Calculated properties

compound & space group & system & method & remark & result & lab value \\
\hline
Cd3Zn3S4Se2 & P3m1, no. 156 & neutral missing Se atom (next to 1 Cd and 3 Zn), 36-atom simulation cell & HSE06@PBE & - & calculated widest gap near the Fermi level 1.826 eV; calculated gap between filled and empty levels 1.826 eV & - \\
K4ICl3 & Pm-3m & neutral K vacancy (next to 4 Cl and 2 I), 32-atom cell & DFT (PBEsol) & - & calculated widest gap near the Fermi level 3.242 eV; calculated gap between filled and empty levels 0.574 eV & - \\
LaYO3 & P3m1, no. 156 & neutral O self-interstitial, 30-atom simulation cell & PBE0@PBE & - & calculated widest gap near the Fermi level 6.408 eV; calculated gap between filled and empty levels 6.408 eV & - \\
GeSi3O8 & C2/m, no. 12 & - & DFT (LDA) & - & calculated widest gap near the Fermi level 4.123 eV; calculated gap between filled and empty levels 4.123 eV & - \\
CsCl-type CsBr & - & Te on the Br site, substituted fraction x = 1/16 & DFT (LDA) & - & calculated widest gap near the Fermi level 3.253 eV; calculated gap between filled and empty levels 0.000 eV & undoped CsBr (CsCl type, Pm-3m): band gap = 7.3 eV (mostly low-temperature values) \\
In3AlGa2P6 & P31m, no. 157 & Hg on the In site, substituted fraction x = 1/9 & DFT (PBEsol) & - & calculated widest gap near the Fermi level 0.870 eV; calculated gap between filled and empty levels 0.000 eV & - \\
Al2PAs & Pm, no. 6 & S on the P site (site 1 of 3), S doping level: 8.33% & DFT (r2SCAN) & - & calculated widest gap near the Fermi level 1.647 eV; calculated gap between filled and empty levels 0.000 eV & - \\
WMoSeTe3 & P3m1, no. 156 & - & PW91 & - & calculated widest gap near the Fermi level 0.631 eV; calculated gap between filled and empty levels 0.631 eV & - \\
RhF3 & R-3c, no. 167 & - & DFT (PBEsol) & - & calculated widest gap near the Fermi level 0.692 eV; calculated gap between filled and empty levels 0.692 eV & - \\
wurtzite CdTe & P6_3mc, no. 186 & neutral O in an interstitial position, 36-atom simulation cell & hybrid DFT (HSE06) & - & calculated widest gap near the Fermi level 1.694 eV; calculated gap between filled and empty levels 1.694 eV & CdTe (wurtzite, P63mc): band gap = 1.53 eV (nanostructure, micro-photoluminescence) \\
CdZn2Te3 & P3m1 & - & DFT (PBE) & - & calculated widest gap near the Fermi level 0.714 eV; calculated gap between filled and empty levels 0.714 eV & - \\
HgCdZn2S4 & P3m1 & Ga substituting for Zn (site 2 of 2), 1 in 8 & DFT (r2SCAN) & - & calculated widest gap near the Fermi level 0.826 eV; calculated gap between filled and empty levels 0.000 eV & - \\
Rb4MoS4 & P-43m, no. 215 & neutral S on the Mo site, 36-atom simulation cell & hybrid DFT (HSE06) & doubtful & calculated widest gap near the Fermi level 0.967 eV & - \\
GeSi5N8 & Pm, no. 6 & In on the Si site (site 4 of 5), substituted fraction x = 1/10 & hybrid DFT (HSE06) & - & calculated widest gap near the Fermi level 4.457 eV; calculated gap between filled and empty levels 0.000 eV & - \\
Sc4SeS5 & - & neutral missing S atom (site 1 of 5) in a sheet, 30-atom simulation cell & hybrid DFT (HSE06) & - & calculated widest gap near the Fermi level 1.615 eV; calculated gap between filled and empty levels 0.342 eV & - \\
HgZnSSe & R3m, no. 160 & neutral missing S atom, 28-atom simulation cell & MS2 & - & calculated widest gap near the Fermi level 0.609 eV; calculated gap between filled and empty levels 0.609 eV & - \\
HfGeO4 & Cmmm & - & hybrid DFT (HSE06) & - & calculated widest gap near the Fermi level 3.155 eV; calculated gap between filled and empty levels 3.155 eV & - \\
InB5Al2N8 & I-4m2, no. 119 & neutral In on the Al site, 32-atom simulation cell & HSE06@PBE & - & calculated widest gap near the Fermi level 4.005 eV; calculated gap between filled and empty levels 4.005 eV & - \\
ZnSiN2 & P3m1, no. 156 & neutral Si self-interstitial, 36-atom simulation cell & mBJ & - & calculated widest gap near the Fermi level 1.632 eV; calculated gap between filled and empty levels 1.632 eV & - \\
Ta2O5 & Pmmn, no. 59 & Hf on the Ta site, Hf doping level: 25% & HSEsol & - & calculated widest gap near the Fermi level 2.089 eV; calculated gap between filled and empty levels 0.000 eV; largest spin moment on one atom 0.345 μB & undoped Ta2O5 (Amm2): band gap = 4.0 eV (powder, diffuse reflectance) \\
GeSi7 & R3m, no. 160 & Al on the Ge site, substituted fraction x = 1/4 & DFT (LDA) & - & calculated widest gap near the Fermi level 0.240 eV; calculated gap between filled and empty levels 0.000 eV & - \\
Zn5S3Se2 & Cm & neutral Se-on-S antisite (site 2 of 3), 30-atom cell & revTPSS & - & calculated widest gap near the Fermi level 1.726 eV; calculated gap between filled and empty levels 1.726 eV & - \\
LuScSi2O7 & C2 & - & vdW-DF-cx & - & calculated widest gap near the Fermi level 4.718 eV; calculated gap between filled and empty levels 4.718 eV & - \\
GeSnSTe & R3m, no. 160 & P on the S site, substituted fraction x = 1/7 & PW91 & - & calculated widest gap near the Fermi level 0.359 eV; calculated gap between filled and empty levels 0.000 eV & - \\